First-principles data

Within HSEsol, MgSrNF (R3m) is found to have a calculated minimum direct energy gap of 2.333 eV. ZrTaMn2 intermetallic (Cmmm) was studied in PBEsol (remark: doubtful: it relaxed to a cell whose proportions differ from the given one's by over 8%), where its magnetic moment per atom equals 0.1 μ_B/atom. Within PBEsol, ilmenite-type zinc metastannate (R-3) is found to have a calculated minimum direct energy gap of 1.464 eV. In the lab, it shows a band gap of 3.7 eV (powder, optical absorption). CdAu2Al (P4/mmm) was studied in r2SCAN, where its N(E) within ~0.2 eV of EF equals 0.250 states/eV per atom, its ⟨vF⟩ equals 12.01 10⁵ m/s, its ħω_p (directional average) equals 7.857 eV, its intraband plasma energy for polarisation parallel to the basal plane equals 7.962 eV, its c-axis unscreened plasma energy equals 7.643 eV and its directionally averaged resistivity–mean free path product equals 10.61 10⁻¹⁶ Ω m². Within r2SCAN, V2W3N5 (vanadium tungsten nitride) (P-6m2) is found to have a formation energy from the elements of -0.7 eV/atom. NbRu3 intermetallic (P63/mmc) was studied in HISS, where its cell volume per atom equals 14 A^3/atom. CdPb3S2Se2 (Pmm2) (lattice fixed to that of MgPb3S2Se2) was studied in PET-OMAD-S (machine-learned potential) (remark: without LO-TO splitting), where its highest phonon wavenumber at q = 0 (without LO–TO splitting) equals 198 cm-1. Al6P5As (C222) was studied in PET-MAD-S 1.6 (machine-learned potential), where its incompressibility equals 78 GPa. Within HSE06, MgBeSn2P2As2 (P1) ((001) plane strained biaxially by +3%) is found to have a calculated minimum direct energy gap of 1.335 eV, an elastic strain energy of 12.34 meV per atom and a mean in-plane stress (negative in compression) of 2.717 GPa. WMo3Se8 (tungsten molybdenum selenide) (P-6m2) was studied in HSE06+D3(BJ) (remark: without LO-TO splitting), where its highest phonon wavenumber at q = 0 (without LO–TO splitting) equals 378 cm-1. Within SevenNet-0 (machine-learned potential), gamma-yttrium disilicate is found to have a cell volume per atom of 13 A^3/atom. When Y2Si2O7 (C2/m) is measured, the volume is 12.91 Å³/atom (100 K, diffraction). Within r2SCAN, HfMoS3Te (P3m1) (-0.8% biaxial strain in the (0001) plane) is found to have a N(E) within ~0.2 eV of EF of 0.293 states/eV per atom. Within PBEsol, Y3Zn2CdIn6 (C2/m) is found to have a N(E) within ~0.4 eV of EF of 0.358 states/eV per atom. Within r2SCAN+D3(BJ), SeO2 (selenium dioxide) (P42/mbc) (sheared by +1.5% between the [110] and [001] axes) is found to have a min. optical phonon freq. at Γ (imag. as negative) of 47.81 cm-1. Within r2SCAN, WNi3 intermetallic (P63/mmc) (lattice fixed to that of WIr3) is found to have a phonon-limited in-plane resistivity ρab at 300 K of 61.58 uOhm cm, a ρph(300 K) along c of 137.9 uOhm cm, a λe-ph of 0.570 and an electron mean free path λ (300 K) of 2.577 nm. Within PBEsol, Mg3Be2CdTe6 (magnesium beryllium cadmium telluride) (Cm) is found to have an orientationally averaged electronic relative permittivity εr,∞ of 6.768 and a static refractive index n(0) averaged over directions of 2.602.